First-principles data

* KTi4O3N2 [P-6m2, #187]: the RPA on the rivals' mixture (on r2SCAN's orbitals) RPA energy relative to competing phases 33 meV per atom
* Co9ZnGe2 [P63/mmc]: DFT-r2SCAN B_0 182 GPa
* BeAl6As4Se4 [F-43m, #216]: DFT-HSE06 calculated smallest valence-to-conduction band separation at the same k-point 2.42 eV
* Cs2MgP2S6 [P2_1/c, #14]: r2SCAN+rVV10 B_0 20 GPa
* TlPr23As8O48 [P1], (111) surface: DFT-r2SCAN (remark: perhaps lowered by a distortion) E_surf 0.78 J m-2
* Sc5N7 [P4/mmm]: r2SCAN+rVV10 net magnetization 0.00 Bohr magnetons per atom
* TlCuZn6Be6S14 [R3, #146]: r2SCANh calculated band gap E_g 1.79 eV
* K2S2O7 (100) surface [C2/c, #15]: DFT-r2SCAN IP 6.92 eV
* BaCu2Si (barium copper silicide) [P6_3/mmc, #194]: DFT-r2SCAN shear modulus of elasticity 28 GPa, modulus of elasticity 72 GPa
* NdCo3Si2 [P6/mmm]: DFT-r2SCAN (remark: 4f levels left out) calculated band gap E_g 0.00 eV
* Mg3Mo2O9 (magnesium molybdenum oxide) [Pnma, #62]: DFT-r2SCAN net magnetization 0.00 Bohr magnetons per atom
* Zn7Ge(SH)8Cl8 [P1, #1]: DFT-r2SCAN E_form -0.76 eV/atom
* CuO (copper oxide) [P2_1/c, #14], (031) surface: r2SCAN+U+rVV10 (remark: perhaps lowered by a distortion) E_surf 1.75 J m-2
* NaTi2O3 (sodium titanium oxide) [P-3m1, #164]: DFT-r2SCAN net magnetization 0.00 Bohr magnetons per atom
* Ba2NiO4 (barium nickel oxide) [I4/mmm, #139]: DFT-r2SCAN calculated density 6.48 g cm⁻³, energy relative to competing phases 100 meV per atom, cohesive energy E_c 4.96 eV/atom, electronic DOS g(E_F) 0.65 per eV per atom
* Ba7Bi2Te4 (barium bismuth telluride) [P1, #1], (1-11) surface: r2SCAN+rVV10 E_surf 0.51 J m-2
* Hf2Zr2Si7P (001) surface [C2/m, #12], slab: large: DFT-r2SCAN r2SCAN-calculated hydrogen adsorption energy ΔE_H -0.54 eV, r2SCAN-calculated sulfur adsorption energy ΔE_S -1.18 eV, difference in adsorption energies (H minus S) at the r²SCAN level 0.63 eV
* Lu15IrO24 [R-3]: G₀W₀@r2SCAN calculated minimum direct gap minus fundamental gap from G0W0, excluding exciton binding 0.02 eV
* Zr3Tl2C2 (zirconium thallium carbide) [P-3m1, #164]: DFT-r2SCAN B_0 117 GPa
* SnGe9Si6 [F-43m], (111) surface: DFT-r2SCAN (remark: may be polar) E_surf 1.30 J m-2
* La9C56 (lanthanum carbide) [C2/m, #12]: r2SCAN+rVV10 calculated density 4.32 g cm⁻³, energy relative to competing phases 4 meV per atom, cohesive energy E_c 7.39 eV/atom, electronic DOS g(E_F) 0.21 per eV per atom
* ordered In0.5Ga0.5Sn [I-42d, #122], face: (0 0 1): r2SCAN+rVV10, with faces that a learned potential relaxed and DFT didn't 5 nm particle formation energy from slabs optimized with a machine learning potential rather than DFT 0.232 eV/atom
* KGdCuWO6 [P2_1, #4]: DFT-HSE06 calculated smallest valence-to-conduction band separation at the same k-point 3.67 eV, calculated density 6.73 g cm⁻³, energy relative to competing phases 49 meV per atom
* UGeTe4 [Cmc2_1, #36]: HSE06+D3 cell volume per atom 29.5 Å³/atom
* Ca7Mg2Te4Se5 [P-3m1, #164]: DFT-r2SCAN cell volume per atom 27.5 Å³/atom
* In14NbTe14 (indium niobium telluride) [P-1, #2]: r2SCAN+rVV10 (remark: the magnetic order is undecided) highest magnetic moment on any atom 1.84 μB, volume magnetization μ_0M 0.04 T, FM stabilisation energy against the most favourable competing order 0.0 meV per magnetic atom
* BeAl2SiAs4 [I-42m, #121]: DFT-r2SCAN net magnetization 0.00 Bohr magnetons per atom
* Tl3LuIn2Se6 (thallium lutetium indium selenide) [C2/m, #12]: r2SCAN+rVV10 E_form -0.92 eV/atom
* Co7Ge4 (cobalt germanide) [P6_3/mmc, #194]: DFT-r2SCAN calculated band gap E_g 0.00 eV
* M'-YTaO4: DFT-HSE06 calculated band gap E_g 5.70 eV; vs expt.: band gap = 5.1 eV (powder, absorption edge and luminescence excitation)
* Zr6CuAu2 intermetallic [Fmmm, #69], (133) surface: DFT-PBEsol E_surf 1.67 J m-2
* ordered In0.75Al0.25N (112) surface [I-42m, #121]: r2SCAN+rVV10 (remark: may be polar) E_surf 2.57 J m-2